1. GeSiC<sub>2</sub> (P-6m2, hexagonal): rev-vdW-DF2 unit-cell edge length a 3.168 angstrom, lattice constant c 6.931 angstrom, density 3.438 g/cm3, mean nearest-neighbor separation 1.829 angstrom
2. Cd<sub>2</sub>SnGeO<sub>6</sub> (R3, rhombohedral): DFT-HSE06 calculated direct band gap 2.558 eV
3. Pt2S3Se (P3m1): r²SCAN+rVV10 (remark: doubtful: it includes the strain energy of another functional's geometry) E<sub>form</sub> -0.5 eV/atom
4. Cs<sub>5</sub>RbBr<sub>6</sub> (P-3m1, trigonal): PBE+D3(BJ) orientationally averaged effective hole mass (harmonic average) 1.726 m_e
5. PrNi<sub>2</sub>Sb<sub>2</sub> (I4/mmm, tetragonal): PET-OMat-S (machine-learned potential) (remark: not the ground state) min. optical phonon freq. at Γ (imag. as negative) -60.10 cm-1
6. HgMnSSe (P3m1): DFT-PBEsol (remark: not the ground state) E<sub>form</sub> -0.2 eV/atom
7. WC-type NbN (P-6m2): DFT-r2SCAN mean atomic volume 11 Å³ per atom [expt.: volume 10.44 Å³/atom (diffraction)]
8. TiSiC2 (R3m), +3.6% uniaxial strain along [0001], other dimensions held: DFT-PBEsol (remark: doubtful) strain-induced change in total energy 16.41 meV atom⁻¹
9. TaMg (Pm-3m): DFT-r2SCAN mean atomic volume 18 Å³ per atom
10. PbCaF<sub>4</sub> (R-3m, rhombohedral): PBE+D3(BJ) min. optical phonon freq. at Γ (imag. as negative) 86.09 cm-1
11. cubic hafnium oxide: RPBE calculated bandgap energy 3.9 eV [expt.: HfO2 (phase not stated): band gap 6.0 eV (gate oxide)]
12. AlMoN<sub>2</sub> (P-3m1, trigonal): PET-OMat-S (machine-learned potential) C44 200.1 GPa, ν<sub>VRH</sub> 0.220, polycrystalline longitudinal sound velocity 9.082 km/s, transverse elastic wave velocity in the polycrystal 5.442 km/s, Debye temperature from elastic constants 852.0 K
13. PtSi (platinum silicide) (Fm-3m, cubic): MACE-MPA-0 (machine-learned potential) Voigt–Reuss–Hill shear modulus 29.73 GPa, Young's modulus (Voigt–Reuss–Hill average) 82.96 GPa, total-energy difference E − E_Pnma 365.6 meV atom⁻¹
14. beta-sodium disulfide (P6<sub>3</sub>/mmc, hexagonal), 4 GPa: DFT-PBE effective mass of electrons 0.54 m_e
15. Hf<sub>2</sub>Ti<sub>2</sub>VN<sub>5</sub> (I4/mmm, tetragonal), (001) biaxial strain, ε = +1%: DFT-PBEsol D(E) averaged from about 0.2 eV below to about 0.2 eV above E<sub>F</sub> 0.497 states/eV per atom, strain-induced change in total energy 4.187 meV atom⁻¹, half-trace of the in-plane stress tensor (compression negative) 6.651 GPa
16. TaMo<sub>2</sub> (Fmmm, orthorhombic): DFT (LDA) D(E) averaged from about 0.2 eV below to about 0.2 eV above E<sub>F</sub> 0.535 states/eV per atom, average v<sub>F</sub> 7.359 10⁵ m/s
17. Pd<sub>5</sub>Ge<sub>2</sub>Si<sub>3</sub> (C2/m, monoclinic): DFT-PBEsol unit-cell edge length a 12.85 angstrom, b 3.876 angstrom, lattice constant c 6.737 angstrom, density 8.197 g/cm3, mean nearest-neighbor separation 2.433 angstrom, β angle of the conventional unit cell 113.1 degrees
18. Ti<sub>3</sub>Te<sub>4</sub> (C2/m, monoclinic), (001) biaxial strain, ε = +0.5%: DFT-PBE mean atomic volume 24 Å³ per atom
19. Sn<sub>2</sub>Pb<sub>4</sub>Se<sub>3</sub>Te<sub>3</sub> (Cm, monoclinic): DFT-PBE calculated direct band gap 0.519 eV
20. MgGeSb<sub>2</sub> (Pna2<sub>1</sub>, orthorhombic), +1% (001) biaxial strain, out-of-plane dimension fixed: DFT-PBEsol orientationally averaged effective hole mass (harmonic average) 0.084 m_e, strain-induced change in total energy 1.876 meV atom⁻¹, half-trace of the in-plane stress tensor (compression negative) 0.980 GPa
21. ZrO<sub>2</sub> (zirconia) (P4<sub>2</sub>/nmc, tetragonal), (001) biaxial strain, ε = -3.6%: DFT (LDA) mean atomic volume 10 Å³ per atom [expt.: unstrained ZrO2 (P42/nmc): volume 11.13 Å³/atom (diffraction)]
22. KN<sub>3</sub> (potassium azide) (P4/mmm, tetragonal), same cell size and shape as RbN<sub>3</sub>: DFT-PBEsol mean nearest-neighbor separation 1.658 angstrom, mean bond length between the K site and its 8 nearest neighbours 3.071 angstrom
23. RbMnF4 (P21/c): DFT-r2SCAN net magnetic moment μ 0.7 μB per atom
24. NiAs-type iron telluride, starting from the orthorhombic Pnma phase: SevenNet-0 (machine-learned potential) E<sub>form</sub> 0.0 eV/atom